ordered PdSi0.25Ge0.75 (Pm, No. 6) was studied in PBEsol, where its volume equals 15.5 Å³ per atom.
Within GFN1-xTB (tight binding), GeBi2Te4 (R3m) (+1.5% biaxial strain in the (0001) plane) is found to have a volume of 28.7 Å³ per atom. Experiment gives unstrained GeBi2Te4 (R-3m) a volume of 29.61 Å³/atom (diffraction).